{"formula": "Y2Pt2O7", "sg": "Fd-3m", "case": "temperature: 300", "xc": "Boltzmann equation in PET-MAD, on a structure that the potential relaxed and DFT didn't", "average lattice thermal conductivity at room temperature from the Boltzmann transport equation with a machine-learned potential [W/(m·K)]": 21.22, "κph at room temperature along the most thermally conductive direction, from the BTE using a machine learning potential (MLP) [W/(m·K)]": 21.22, "MLIP-BTE phonon thermal conductivity at room temperature, minimised over all directions [W/(m·K)]": 21.22, "ratio of maximum to minimum directional lattice thermal conductivity at room temperature from the Boltzmann transport equation with a machine learning interatomic potential": 1.00, "orientation-averaged phonon thermal conductivity at room temperature excluding phonon-isotope scattering (BTE with MLIP force constants) [W/(m·K)]": 21.26, "average phonon linewidth-to-frequency ratio at room temperature from the Boltzmann transport equation with a machine-learned interatomic potential [%]": 1.14}
{"formula": "chalcopyrite-type BeSiP2", "case": "temperature: 300", "xc": "Boltzmann equation in PET-MAD, on a structure that the potential relaxed and DFT didn't", "average lattice thermal conductivity at room temperature from the Boltzmann transport equation with a machine-learned potential [W/(m·K)]": 127.00, "κph at room temperature along the most thermally conductive direction, from the BTE using a machine learning potential (MLP) [W/(m·K)]": 130.22, "MLIP-BTE phonon thermal conductivity at room temperature, minimised over all directions [W/(m·K)]": 120.56, "ratio of maximum to minimum directional lattice thermal conductivity at room temperature from the Boltzmann transport equation with a machine learning interatomic potential": 1.08, "orientation-averaged phonon thermal conductivity at room temperature excluding phonon-isotope scattering (BTE with MLIP force constants) [W/(m·K)]": 129.22, "average phonon linewidth-to-frequency ratio at room temperature from the Boltzmann transport equation with a machine-learned interatomic potential [%]": 0.25}
{"formula": "LaMg2SbO6", "sg": "R3", "case": "temperature: 300, grain: 20", "xc": "Boltzmann equation in PET-MAD, on a structure that the potential relaxed and DFT didn't", "average lattice thermal conductivity at room temperature from the Boltzmann transport equation with a machine-learned potential [W/(m·K)]": 4.51, "κph at room temperature along the most thermally conductive direction, from the BTE using a machine learning potential (MLP) [W/(m·K)]": 4.81, "MLIP-BTE phonon thermal conductivity at room temperature, minimised over all directions [W/(m·K)]": 3.92, "ratio of maximum to minimum directional lattice thermal conductivity at room temperature from the Boltzmann transport equation with a machine learning interatomic potential": 1.23, "orientation-averaged phonon thermal conductivity at room temperature excluding phonon-isotope scattering (BTE with MLIP force constants) [W/(m·K)]": 4.53, "average phonon linewidth-to-frequency ratio at room temperature from the Boltzmann transport equation with a machine-learned interatomic potential [%]": 1.96}
{"formula": "CsNi3ScHf3Te8", "sg": "P3m1", "case": "temperature: 300", "xc": "Boltzmann equation in PET-MAD, on a structure that the potential relaxed and DFT didn't", "average lattice thermal conductivity at room temperature from the Boltzmann transport equation with a machine-learned potential [W/(m·K)]": 0.82, "κph at room temperature along the most thermally conductive direction, from the BTE using a machine learning potential (MLP) [W/(m·K)]": 1.18, "MLIP-BTE phonon thermal conductivity at room temperature, minimised over all directions [W/(m·K)]": 0.10, "ratio of maximum to minimum directional lattice thermal conductivity at room temperature from the Boltzmann transport equation with a machine learning interatomic potential": 11.61, "orientation-averaged phonon thermal conductivity at room temperature excluding phonon-isotope scattering (BTE with MLIP force constants) [W/(m·K)]": 0.82, "average phonon linewidth-to-frequency ratio at room temperature from the Boltzmann transport equation with a machine-learned interatomic potential [%]": 2.63}
{"formula": "RbSn3Sb3", "sg": "Cmc21", "case": "temperature: 300", "xc": "Boltzmann equation in PET-MAD, on a structure that the potential relaxed and DFT didn't", "average lattice thermal conductivity at room temperature from the Boltzmann transport equation with a machine-learned potential [W/(m·K)]": 0.78, "κph at room temperature along the most thermally conductive direction, from the BTE using a machine learning potential (MLP) [W/(m·K)]": 1.68, "MLIP-BTE phonon thermal conductivity at room temperature, minimised over all directions [W/(m·K)]": 0.25, "ratio of maximum to minimum directional lattice thermal conductivity at room temperature from the Boltzmann transport equation with a machine learning interatomic potential": 6.71, "orientation-averaged phonon thermal conductivity at room temperature excluding phonon-isotope scattering (BTE with MLIP force constants) [W/(m·K)]": 0.79, "average phonon linewidth-to-frequency ratio at room temperature from the Boltzmann transport equation with a machine-learned interatomic potential [%]": 1.89}
{"formula": "LiScPtSn", "sg": "F-43m", "case": "temperature: 300, grain: 50", "xc": "Boltzmann equation in PET-MAD, on a structure that the potential relaxed and DFT didn't", "average lattice thermal conductivity at room temperature from the Boltzmann transport equation with a machine-learned potential [W/(m·K)]": 3.56, "κph at room temperature along the most thermally conductive direction, from the BTE using a machine learning potential (MLP) [W/(m·K)]": 3.56, "MLIP-BTE phonon thermal conductivity at room temperature, minimised over all directions [W/(m·K)]": 3.56, "ratio of maximum to minimum directional lattice thermal conductivity at room temperature from the Boltzmann transport equation with a machine learning interatomic potential": 1.00, "orientation-averaged phonon thermal conductivity at room temperature excluding phonon-isotope scattering (BTE with MLIP force constants) [W/(m·K)]": 3.59, "average phonon linewidth-to-frequency ratio at room temperature from the Boltzmann transport equation with a machine-learned interatomic potential [%]": 2.81}
{"formula": "La4Cu3MoO12", "sg": "Pmmn", "case": "temperature: 300", "xc": "Boltzmann equation in PET-OMat, on a structure that the potential relaxed and DFT didn't", "average lattice thermal conductivity at room temperature from the Boltzmann transport equation with a machine-learned potential [W/(m·K)]": 2.04, "κph at room temperature along the most thermally conductive direction, from the BTE using a machine learning potential (MLP) [W/(m·K)]": 2.25, "MLIP-BTE phonon thermal conductivity at room temperature, minimised over all directions [W/(m·K)]": 1.84, "ratio of maximum to minimum directional lattice thermal conductivity at room temperature from the Boltzmann transport equation with a machine learning interatomic potential": 1.22, "orientation-averaged phonon thermal conductivity at room temperature excluding phonon-isotope scattering (BTE with MLIP force constants) [W/(m·K)]": 2.06, "average phonon linewidth-to-frequency ratio at room temperature from the Boltzmann transport equation with a machine-learned interatomic potential [%]": 4.00}
{"formula": "HfCoAs", "sg": "F-43m", "case": "temperature: 300", "xc": "Boltzmann equation in PET-MAD, on a structure that the potential relaxed and DFT didn't", "average lattice thermal conductivity at room temperature from the Boltzmann transport equation with a machine-learned potential [W/(m·K)]": 12.95, "κph at room temperature along the most thermally conductive direction, from the BTE using a machine learning potential (MLP) [W/(m·K)]": 12.95, "MLIP-BTE phonon thermal conductivity at room temperature, minimised over all directions [W/(m·K)]": 12.95, "ratio of maximum to minimum directional lattice thermal conductivity at room temperature from the Boltzmann transport equation with a machine learning interatomic potential": 1.00, "orientation-averaged phonon thermal conductivity at room temperature excluding phonon-isotope scattering (BTE with MLIP force constants) [W/(m·K)]": 13.04, "average phonon linewidth-to-frequency ratio at room temperature from the Boltzmann transport equation with a machine-learned interatomic potential [%]": 0.67}
{"formula": "Li2HgSnSe4", "sg": "I-42m", "case": "temperature: 300", "xc": "Boltzmann equation in PET-MAD, on a structure that the potential relaxed and DFT didn't", "average lattice thermal conductivity at room temperature from the Boltzmann transport equation with a machine-learned potential [W/(m·K)]": 2.41, "orientation-averaged phonon thermal conductivity at room temperature excluding phonon-isotope scattering (BTE with MLIP force constants) [W/(m·K)]": 2.45, "average phonon linewidth-to-frequency ratio at room temperature from the Boltzmann transport equation with a machine-learned interatomic potential [%]": 2.48, "ratio of coherences' conductivity κC to total lattice thermal conductivity at room temperature (Boltzmann equation, machine-learned force field) [%]": 2.55, "4-phonon scattering normalised by total scattering for heat-transporting modes at room temperature (phonon Boltzmann equation, MLFF) [%]": 22.8, "phonon mean free path at which the normalized cumulative κL reaches 0.5 (BTE with an MLFF, T = 300 K) [nm]": 80.9}
{"formula": "Ag2NiMnO4", "sg": "P2/m", "case": "temperature: 300", "xc": "Boltzmann equation in PET-OMat, on a structure that the potential relaxed and DFT didn't", "average lattice thermal conductivity at room temperature from the Boltzmann transport equation with a machine-learned potential [W/(m·K)]": 17.53, "κph at room temperature along the most thermally conductive direction, from the BTE using a machine learning potential (MLP) [W/(m·K)]": 22.54, "MLIP-BTE phonon thermal conductivity at room temperature, minimised over all directions [W/(m·K)]": 13.90, "ratio of maximum to minimum directional lattice thermal conductivity at room temperature from the Boltzmann transport equation with a machine learning interatomic potential": 1.62, "orientation-averaged phonon thermal conductivity at room temperature excluding phonon-isotope scattering (BTE with MLIP force constants) [W/(m·K)]": 17.89, "average phonon linewidth-to-frequency ratio at room temperature from the Boltzmann transport equation with a machine-learned interatomic potential [%]": 1.10}
{"formula": "beta-GaN", "case": "temperature: 300", "xc": "Boltzmann equation in PET-MAD, on a structure that the potential relaxed and DFT didn't", "average lattice thermal conductivity at room temperature from the Boltzmann transport equation with a machine-learned potential [W/(m·K)]": 219.91, "κph at room temperature along the most thermally conductive direction, from the BTE using a machine learning potential (MLP) [W/(m·K)]": 219.91, "MLIP-BTE phonon thermal conductivity at room temperature, minimised over all directions [W/(m·K)]": 219.91, "ratio of maximum to minimum directional lattice thermal conductivity at room temperature from the Boltzmann transport equation with a machine learning interatomic potential": 1.00, "orientation-averaged phonon thermal conductivity at room temperature excluding phonon-isotope scattering (BTE with MLIP force constants) [W/(m·K)]": 320.74, "average phonon linewidth-to-frequency ratio at room temperature from the Boltzmann transport equation with a machine-learned interatomic potential [%]": 0.15, "experiment": "GaN (P63mc): thermal conductivity = 210 W/(m K) (300 K)"}
{"formula": "Cs3NaHf2O6", "sg": "Ima2", "case": "temperature: 300", "xc": "Boltzmann equation in PET-MAD, on a structure that the potential relaxed and DFT didn't", "average lattice thermal conductivity at room temperature from the Boltzmann transport equation with a machine-learned potential [W/(m·K)]": 0.78, "κph at room temperature along the most thermally conductive direction, from the BTE using a machine learning potential (MLP) [W/(m·K)]": 1.36, "MLIP-BTE phonon thermal conductivity at room temperature, minimised over all directions [W/(m·K)]": 0.43, "ratio of maximum to minimum directional lattice thermal conductivity at room temperature from the Boltzmann transport equation with a machine learning interatomic potential": 3.18, "orientation-averaged phonon thermal conductivity at room temperature excluding phonon-isotope scattering (BTE with MLIP force constants) [W/(m·K)]": 0.79, "average phonon linewidth-to-frequency ratio at room temperature from the Boltzmann transport equation with a machine-learned interatomic potential [%]": 4.80}